germanium(IV) nitride [I-43d, cubic], In_Ge, 8.33% In doping | DFT (LDA) | calculated width of the largest electronic gap close to EF: 1.734 eV | calculated electronic gap between occupied and empty levels: 0.000 eV
3R-tungsten disulphide [R3m, rhombohedral] | r2SCAN+rVV10 (remark: doubtful: it includes the strain energy of another functional's geometry) | ΔEf: -0.97 eV/atom [experiment: WS2 (P63/mmc): formation enthalpy -259.4 kJ/mol (thermochemical tables)]
Sr2PdO3(0 1 0) surface [Immm, orthorhombic], 4.0 Å thick film | CHGNet 0.3.0 (machine-learned potential) | E_surf: 0.59 J/m2
Cd2SeTe [R3m], (11-20) surface, 9.1 Å film | DFT-PBE | IP: 5.50 eV